Computed values

## CuRuTi2 (space group Fm-3m)
vdW-DF2 results
lowest optical phonon at the zone centre (negative if imaginary): 125.1 cm⁻¹

## ScInN2 (space group R-3m)
PET-OMAD-S (machine-learned potential) results
lowest optical phonon at the zone centre (negative if imaginary): 145.9 cm⁻¹

## Ru2SrSi2 (space group I4/mmm)
r²SCAN results
resistivity times mean free path, ρλ (along c): 33.45 10⁻¹⁶ Ω m²

## wurtzite AlN (space group P63mc)
HSE06+BSE results
refractive index at 589 nm with excitons: 2.210
measured: refractive index = 2.2

## SiO2 (space group C2221), 4 GPa
PET-OMAD-S (machine-learned potential) results
remark: without LO-TO splitting
top optical phonon: 1248 cm⁻¹
measured: SiO2 (rutile (stishovite), P42/mnm) at ambient pressure: highest zone-centre phonon = 967 cm⁻¹ (Raman scattering)

## PtCaP (space group P63/mmc)
r2SCAN+SOC results
volume: 19.9 Å³ per atom

## Ta8ZrNb (space group P-1)
AM05 results
remark: doubtful: it includes the strain energy of another functional's geometry
energy of mixing from Ta4Nb and Ta4Zr in the I4/m structure: 12.63 meV/atom

## GaAl4N5 (space group I4/m)
r²SCAN results
shear modulus (Hill average): 221.0 GPa
Young's modulus (Hill average): 521.9 GPa
elastic constant C11: 511.6 GPa
elastic constant C12: 119.0 GPa
elastic constant C13: 184.5 GPa